[HSE06] TlScS2 (space group No. 194), (0001) biaxial strain, ε = +1%: theoretical energy band gap = 1.38 eV; vs lab value: unstrained TlScS2 (P63/mmc): band gap = 1.51 eV (optical)
[r2SCAN0] LiNbO3-type LiTaO3, (0001) biaxial strain, ε = +1.5%: theoretical energy band gap = 6.30 eV; vs lab value: unstrained LiTaO3 (R3c): band gap = 4.7 eV
[PBEsol] pyrite-type RhTe2: theoretical energy band gap = 0.00 eV; vs lab value: band gap = 0 eV (pyrite type, a metal, no gap)
[LDA] Cd6S2SeTe3 (space group No. 8), (001) biaxial strain, ε = +2%: theoretical energy band gap = 0.43 eV
[PBEsol] ordered Mg0.4Zn0.6O (space group No. 44): theoretical energy band gap = 1.35 eV; vs lab value: Mg0.4Zn0.6O (alloy, wurtzite, P63mc): optical gap = 4.35 eV (film, 298 K, direct-gap plot, excitonic edge, barrier layer, optical transmittance)
[PBE] MoFeCdAl9 (space group No. 187): theoretical energy band gap = 0.00 eV
[PBE+D3] MgGeO3 (space group No. 155): theoretical energy band gap = 3.01 eV; vs lab value: MgGeO3 (Pbca): optical gap = 5.68 eV (polycrystal, 295 K, diffuse reflectance)
[HSE06@PBE] ordered MoS1.5Se0.5 (space group No. 156): theoretical energy band gap = 1.16 eV; vs lab value: MoS1.5Se0.5 (alloy, P63/mmc): optical gap = 1.79 eV (1 layer, photoluminescence)
[PBEsol] Cu2Ni3SbO8 (space group No. 166): theoretical energy band gap = 0.00 eV
[PBEsol] Y3AlO6 (space group No. 8), (001) biaxial strain, ε = -1.2%: theoretical energy band gap = 3.88 eV
[PBE0@PBE] ZnSiO3 (space group Ibam), -2% biaxial strain in the (100) plane: theoretical energy band gap = 6.38 eV
[LDA] ordered Ti0.5Hf0.5S1.5Se0.5 (space group No. 156): theoretical energy band gap = 0.00 eV
[PBE] fluorite-type SrCl2 (space group No. 225), (001) biaxial strain, ε = +1%: theoretical energy band gap = 5.11 eV; vs lab value: unstrained SrCl2 (Fm-3m): band gap = 7.5 eV (Cl K and L2)
[LDA] Pb2CaI6 (space group No. 156): theoretical energy band gap = 2.07 eV
[HSE06@PBE] Zn2SiO4 phase II: theoretical energy band gap = 4.45 eV; vs lab value: Zn2SiO4 (willemite, R-3): band gap = 5.4 eV
[PBEsol] orthorhombic La2Ti2O7 (space group No. 36), under uniaxial strain of -2.4% in the [010] direction: theoretical energy band gap = 2.86 eV; vs lab value: unstrained La2Ti2O7 (monoclinic perovskite, P21): band gap = 3.8 eV
[PBE] Ru3Ag (space group No. 71): theoretical energy band gap = 0.00 eV
[PBEsol] CuAu-ordered Ga2PAs (space group P-4m2), -0.5% uniaxial strain along [001]: theoretical energy band gap = 1.07 eV; vs lab value: unstrained Ga2PAs (alloy, F-43m): band gap = 2.0 eV (300 K)
[PBE0@PBE] Cd2ZnSeTe2 (space group No. 156), (10-10) biaxial strain, ε = +0.8%: theoretical energy band gap = 1.45 eV
[PBEsol+D3] MgLaLuO4 (space group No. 107), pressurized to 9 GPa: theoretical energy band gap = 2.75 eV
[PBEsol] Hf4N3 (space group No. 139), (001) biaxial strain, ε = -1%: theoretical energy band gap = 0.00 eV
[PBEsol] BAl3N4 (space group No. 12): theoretical energy band gap = 2.32 eV
[vdW-DF-C09] Cs2FI (space group No. 127): theoretical energy band gap = 3.40 eV
[r2SCAN+rVV10] ScInS2Se (space group No. 10): theoretical energy band gap = 0.26 eV
[PBEsol] GeSb2Te4 (space group No. 166), under uniaxial strain of -2.25% in the [1-100] direction: theoretical energy band gap = 0.00 eV
[HSE06@PBE] BaAl2HfO6 (space group No. 155), pressurized to 3 GPa: theoretical energy band gap = 4.99 eV
[HSE06@PBE] ordered SnS0.5Se0.5 (space group No. 26) (remark: doubtful): theoretical energy band gap = 1.06 eV
[PBEsol] AuGaGeTe4 (space group No. 40): theoretical energy band gap = 0.00 eV
[PBE] W3Ru3AlSi2 (space group No. 189), pressurized to 2 GPa: theoretical energy band gap = 0.00 eV
[HSE06@PBE] ordered Mg0.75Zn0.25O (space group No. 123), under uniaxial strain of -1.5% in the [001] direction: theoretical energy band gap = 4.92 eV
[PBE0] ordered Hf0.5Ti0.5O2 (space group No. 12): theoretical energy band gap = 5.59 eV; vs lab value: Hf0.5Ti0.5O2 (orthorhombic, Pbcn): optical gap = 3.42 eV (film, as deposited, indirect allowed transition, XPS Hf:Ti 0.48:0.52, optical absorption)
[WC] RuCo (space group No. 156), under uniaxial strain of +1.6% in the [0001] direction: theoretical energy band gap = 0.00 eV